Computed values

When La2MoO6 (C2) is calculated with hybrid DFT (HSE06), the V/N is 15.8 Å³ per atom. In the lab, La2MoO6 (I-42m) shows a volume of 14.85 Å³/atom (diffraction). We ran DFT (r2SCAN) on U2BN (P21/m) (nonmagnetic calculation) and found that its theoretical VBM–CBM gap is 0.00 eV. When PbLi2O2 (Pm) is calculated with DFT (r2SCAN), the heat of formation is -1.65 eV per atom. When Li5CuTe3 (P3m1) is calculated with HSEsol, the theoretical VBM–CBM gap is 2.49 eV. When Fe2Se3 (C2/m) is calculated with DFT (r2SCAN), the largest local moment is 3.21 μ_B, the Js is 0.00 T and the energetic preference for ferromagnetism over the lowest-lying alternative ordering is -412 meV per magnetic atom. We ran hybrid DFT (HSE06) on K3VO4 (I-43m) and found that its theoretical minimum direct band gap is 5.52 eV. We ran DFT (r2SCAN) on AgRb2F5 (P4/mmm) and found that its D_calc is 3.89 g cm⁻³, its ΔE vs. competing phases is 5 meV/atom and its cohesive energy (E_coh) is 3.25 eV per atom. When FeBaSb2 (P4/nmm) is calculated with DFT-PBE, the largest local moment is 2.56 μ_B, the Js is 0.00 T, the abs(P(EF)) is 0.0 % and the energetic preference for ferromagnetism over the lowest-lying alternative ordering is -232 meV per magnetic atom.